How well do first-principles methods describe TaIrSi (Pnma)?

Volume: calculated: HSE12s 14.49 Å³/atom; GGA-PBE 14.93 Å³/atom; MACE-MPA-0 (machine-learned potential) 14.81 Å³/atom; PET-OMat-S (machine-learned potential) 14.94 Å³/atom; optB88-vdW 15.11 Å³/atom; r²SCAN 14.67 Å³/atom; r2SCAN+rVV10 14.57 Å³/atom; MS1 14.51 Å³/atom; r2SCAN+SOC 14.64 Å³/atom; PET-OMAD-S (machine-learned potential) 14.54 Å³/atom; GGA-PBEsol 14.54 Å³/atom; PET-MAD-S 1.6 (machine-learned potential) 14.59 Å³/atom; r2SCAN+D3(BJ) 14.49 Å³/atom; HSE 14.57 Å³/atom | lab: 14.64 Å³/atom (diffraction)